[GGA-PBE] Lu4Rh7Ge6 (Im-3m): volume = 16.9 A^3/atom; vs experiment: volume 16.48 Å³/atom (diffraction)
[GGA-PBE] Ti5B2C4 (R-3m): volume = 9.8 A^3/atom